| formula | symmetry | system | theory | remark | result | measured |
|---|---|---|---|---|---|---|
| trigonal Al₃Pt₂ | P3̄m1 | - | PBE | - | density of states within about 0.2 eV of the Fermi energy 0.173 states/eV per atom | - |
| ScAlN2 | P4/mmm | (110) surface, 4.3 Å film | r2SCAN | - | calculated E_gap 1.44 eV | - |
| cesium hexabromoplatinate(IV) | - | (110)-oriented film, ≈8 Å thick, Br → H substitution at the outermost Br sites | PBEsol | - | calculated direct band gap 2.573 eV | - |
| α-cristobalite-like carbon dioxide | - | (0 0 1)-oriented surface, 4.2-Å-thick slab | PBE | - | mean NN distance 1.297 Å; height difference between the highest and lowest nuclei in the film 4.484 Å; shortest interatomic contact 1.184 Å | - |
| SnSi3 | R3m | (11-20) surface, 8.1 Å film, hydrogen-capped | HSEsol | - | conduction band minimum below the vacuum level 3.34 eV | - |
| rhombohedral tungsten(IV) sulfide | - | nanosheet, N = 3 layers | HSE06@PBE | doubtful | conduction band minimum below the vacuum level 3.72 eV | - |
| rhombohedral In₂SeTe | R3m | nanosheet, N = 2 layers | MACE-MPA-0+D3(BJ) (machine-learned potential) | - | cleaving energy 0.31 J/m2 | - |
| zabuyelite (dilithium carbonate) | C2/c | - | PBEsol | - | a-axis length 8.353 Å; cell parameter along the b axis 4.990 Å; unit cell dimension c 6.138 Å; mass per unit volume 2.108 g/cm³; mean NN distance 1.492 Å; ∠(a, c) of the conventional cell 114.5 deg | a = 8.361, b = 4.977, c = 6.196 Å (298 K, neutron powder diffraction, on the paper's own axes), density = 2.111 g/cm³ (monoclinic) |